Computed values

Formula, Space group, Case, Functional, Remark, Result, observed
hexagonal FeGe, #191, -, PBE, -, V/N 14.4 Å^3/atom, FeGe (P213): volume 12.89 Å³/atom (diffraction)
trigonal Ga1 In1 N1 Sb1(11-20), #156, 7.8 Å thick film, PBE+D4, -, E_vac − E_VBM 4.50 eV, -
tetragonal barium zirconium oxide BaZrO3(100), #140, 6.0 Å thick film, r²SCAN, -, calculated E_g 4.08 eV, "bulk BaZrO3 (cubic perovskite, Pm-3m): band gap 5.3 eV"
In3Al2P2As3, R3m, -, PBEsol, -, bulk modulus B 66 GPa, -
Co, -, "(111)-oriented film, thickness ≈ 10 Å, Pt substituted for the outermost Co", LDA, -, total density of states (TDOS) at E_F 0.962 states/eV per atom; DOS spin polarization near E_F -63.68 %; maximum atom-resolved spin moment 1.726 μ_B, -
rhombohedral Cd1 Cl6 Ge1, #146, -, PBE+D3(BJ), -, formation energy -0.99 eV/atom, -
Rb2SnF6, P-3m1, "(11-20) surface, 9.3 Å film", PBE, -, mean distance to the closest neighbouring atom 2.184 Å; z_max − z_min of the slab's atomic positions 8.871 Å; minimum distance between any two atoms 1.960 Å, -
trigonal Al1 B1 N2(11-20), #156, 4.3 Å thick film, WC, -, E_vac − E_VBM 4.98 eV, -
rhombohedral scandium aluminum oxide ScAlO3, #148, "neutral Vac_{Al} defect, 40-site supercell", PBEsol, -, net spin magnetic moment per cell 3 μ_B; maximum atom-resolved spin moment 0.430 μ_B, -
B2 IrAl(110), -, 16.9 Å thick film, PBEsol, -, γ_surf 2.01 J m⁻², -
rhombohedral ordered CdI1.5Cl0.5, #166, "two-dimensional (2D) nanosheet, 1 layer thick", MS2, -, CBM depth below vacuum 3.93 eV, -
AlCo, P-6m2, "Ru substituting for Co, 1 in 18", PBEsol, doubtful, net spin magnetic moment per cell 8.79 μ_B, -
WMo2VSO7, Cm, -, r²SCAN, doubtful, "near-Fermi-level density of states (DOS, window half-width ≈ 0.4 eV) 0.191 states/eV per atom", -
monoclinic N4 O1 S1 Ti4, #8, -, SCAN, doubtful: it includes the strain energy of another functional's geometry, Ti2N2O–Ti2N2S mixing energy (Cmc21 endmembers as reference) 1.719 meV per atom, -
D019 WCo3(0001), -, 4.1 Å thick film, PBE, -, mean distance to the closest neighbouring atom 2.390 Å; z_max − z_min of the slab's atomic positions 2.027 Å; minimum distance between any two atoms 2.390 Å, -
ordered CrOBr0.25Cl0.75, -, two-dimensional (2D) nanosheet, r²SCAN, doubtful, CBM depth below vacuum 4.67 eV, -
WReS4, C2/m, "sheet, 1 layer", rev-vdW-DF2, -, work function 4.62 eV, -
monoclinic titanium tin sulfide TiSnS4, #10, "two-dimensional (2D) nanosheet, 2-layer stack", PBE, doubtful, "near-Fermi-level density of states (DOS, window half-width ≈ 0.2 eV) 0.142 states/eV per atom", -
monoclinic Co3NiCu2 intermetallic, #12, "(100) slab, 8.3 Å thick film", PBE, -, total magnetic moment per atom 0.97 Bohr magnetons per atom, -
zinc-blende CdSe, F-43m, -, Stillinger-Weber (force field), -, VRH shear modulus G 31.25 GPa; Hill-averaged Young's modulus 78.48 GPa; second-order elastic constant C11 87.51 GPa; second-order elastic constant C12 36.54 GPa; second-order elastic constant C44 35.82 GPa; polycrystalline Poisson's ratio ν (Hill average) 0.256, "CdSe (F-43m): Young's modulus 53 GPa (film, on GaSb (211)B substrate, nanoindentation); CdSe (P63mc): shear modulus 15 GPa (polycrystal, 298 K), Poisson's ratio 0.37"
hexagonal magnesium aluminum boride Mg2AlB6, #191, "neutral Vac_{B} defect (site 1 of 2), 36-atom supercell, referenced to the pure elements", PET-MAD-S 1.6 (machine-learned potential), -, defect formation enthalpy ΔH_f 2.54 eV, -
3R-NbS2, -, "two-dimensional (2D) nanosheet, 1 layer thick", PBE+D3(BJ), -, mean distance to the closest neighbouring atom 2.471 Å; z_max − z_min of the atomic positions 3.134 Å; cell parameter a 3.309 Å, -
Ta2O5, Pmmn, "(010) surface, 13.0 Å film", HSE06@PBE, -, CBM depth below vacuum 4.04 eV, Ta2O5 (phase not stated): electron affinity 3.3 eV
VWCN, R3m, "(11-20) surface, 4.5 Å film", PBEsol, -, mean distance to the closest neighbouring atom 1.994 Å; z_max − z_min of the slab's atomic positions 3.207 Å; minimum distance between any two atoms 1.907 Å, -